Crystal  Space group  Case  lab value  Method  Remark  Result
SiGe  C2/m  N substituting for Ge, under -1% of biaxial strain in the (11-20) plane ({110} on the underlying cubic axes), 25% N  -  DFT-PBEsol  -  lattice constant a 6.723 Å; lattice constant b 3.822 Å; lattice constant c 6.716 Å
HfSnS2Se2  Pm  neutral Hf interstitial, 24-atom cell, from the pure elements  -  DFT-PBE  doubtful: it includes the strain energy of another functional's geometry  formation energy -2.86 eV
GeSiO4  P21/c  (010) surface, 8.7 Å film  -  DFT-PBEsol  -  computed band gap 2.90 eV
ZrSnSe4  P2/m, #10  -  -  vdW-DF-C09  -  density of states within about 0.4 eV of the Fermi level 0.256 states/eV per atom
Ga3AlN3P  P3m1  S substituting for N (next to 1 Al and 3 Ga), 1 in 12  -  DFT-PBEsol  -  density of states within about 0.4 eV of the Fermi level 0.095 states/eV per atom
Ta2O5 (tantalum(V) oxide)  Pmmn, #59  (010)-oriented surface, 13.0 Å thin film  -  vdW-DF  doubtful: it includes the strain energy of another functional's geometry  surface energy 0.62 J/m²
h-gallium(II) telluride  -  free-standing 2D crystal, thickness of 2 layers  -  r²SCAN+D3(BJ)  -  electron affinity 3.91 eV
Pd2Ni3  C2/m  (100) surface, 11.2 Å film  -  DFT (LDA)  -  surface energy 2.71 J/m²
TiW7  P2/m, #10  neutral Ti-on-W antisite defect (site 2 of 4), simulation box of 32 atoms  -  DFT-PBE  -  density of states within about 0.4 eV of the Fermi level 0.547 states/eV per atom
GaSe (gallium(II) selenide)  -  free-standing 2D crystal  -  DFT-PBE  -  electron affinity 4.00 eV
tetradymite-type Sb2SeTe2  R-3m, #166  -  a = 4.178, c = 29.896 Å (rhombohedral tetradymite, 300 K, hexagonal setting, powder XRD)  PBE+D3(BJ)  -  lattice constant a 4.188 Å; lattice constant c 29.30 Å; density 6.465 g/cm³; mean distance to the nearest neighbour 2.987 Å; mean spacing of the layers 9.768 Å
Al2PAs  P3m1, #156  -  -  DFT-PBE  -  formation energy -0.55 eV per atom
GeZrO4  P21/m, #11  -  -  DFT-PBE  -  formation energy -2.43 eV per atom
ZrTi7N4  Amm2  (010) surface, 3.5 Å film  -  revPBE  -  density of states within about 0.2 eV of the Fermi level 0.843 states/eV per atom
orthorhombic perovskite potassium niobium oxide  -  neutral Nb vacancy, simulation box of 30 atoms  -  DFT (r2SCAN)  -  net spin moment of the cell 1 μB; largest spin moment on one atom 0.333 μB
PbSe (lead(II) selenide)  Cmcm, #63  free-standing 2D crystal, thickness of 2 layers  bulk PbSe (rocksalt, Fm-3m): smallest direct gap = 0.29 eV (300 K, direct)  HSE06@PBE  -  computed smallest direct gap 1.572 eV